First-principles data

InGaN2 in R-3m was studied in DFT-PBE, where its atomic volume equals 11 A^3/atom.
Within DFT-PBEsol, Ni6SbTe2 in I4mm (+1% biaxial strain in the (110) plane) is found to have an average DOS within approximately ±0.2 eV of the Fermi level of 0.715 states/eV per atom.
BiRuFe2O6 in R3 (+3.6% shear strain between [0001] and [1-100]) was studied in CHGNet 0.3.0 (machine-learned potential), where its E_strain equals 1.443 meV per atom and its τ equals 1.003 GPa.
Experimentally, unstrained Ta3AlC2 (P63/mmc) has a volume of 13.18 Å³/atom (293 K, diffraction). Within MACE-MPA-0 (machine-learned potential), Ta3AlC2 MAX phase (+3.6% biaxial strain in the (0001) plane) is found to have an atomic volume of 14 A^3/atom.